Q: What does HSE06+D3 give for BaAs2O4 (space group R-3m)?
A: The density ρ is 4.907 g/cm^3, the average nearest-neighbour interatomic distance is 1.972 Å, the lattice constant a is 3.742 Å, the lattice constant c is 29.40 Å and the mean first-shell distance at the As site is 1.725 Å.

Measurements on PbHfS3 (Pnma) find a density of 6.84 g/cm³ (orthorhombic, X-ray density) and a = 8.988, b = 3.739, c = 13.924 Å (diffraction, on the paper's own axes).
Task: estimate the HSE result for PbHfS3 (space group Pnma).
Answer: density ρ 7.007 g/cm^3, average nearest-neighbour interatomic distance 2.595 Å, lattice constant a 7.021 Å, unit cell dimension b 9.686 Å, lattice constant c 6.717 Å and shortest Pb nearest-neighbor distance 2.869 Å

Q: What does r²SCAN give for HfZrSn2As2 (space group Pmma)?
A: The density ρ is 8.425 g/cm^3 and the average nearest-neighbour interatomic distance is 2.785 Å.

Task: estimate the GGA-PBEsol result for CoPtZnO4 (space group Imma).
Answer: density ρ 8.329 g/cm^3, average nearest-neighbour interatomic distance 1.997 Å, lattice constant a 5.687 Å, unit cell dimension b 6.171 Å and ⟨d_NN⟩ (Pt site, 6-fold coordination) 2.029 Å